Crystal	Space group	Method	Average volume per atom [Å3/atom]	observed
SrAlH₅	Pnma	r2SCAN	13	SrAlH5 (Pbcm): volume = 10.49 Å³/atom (diffraction)
Pt₃Te₂	P-3m1	r2SCAN	24	-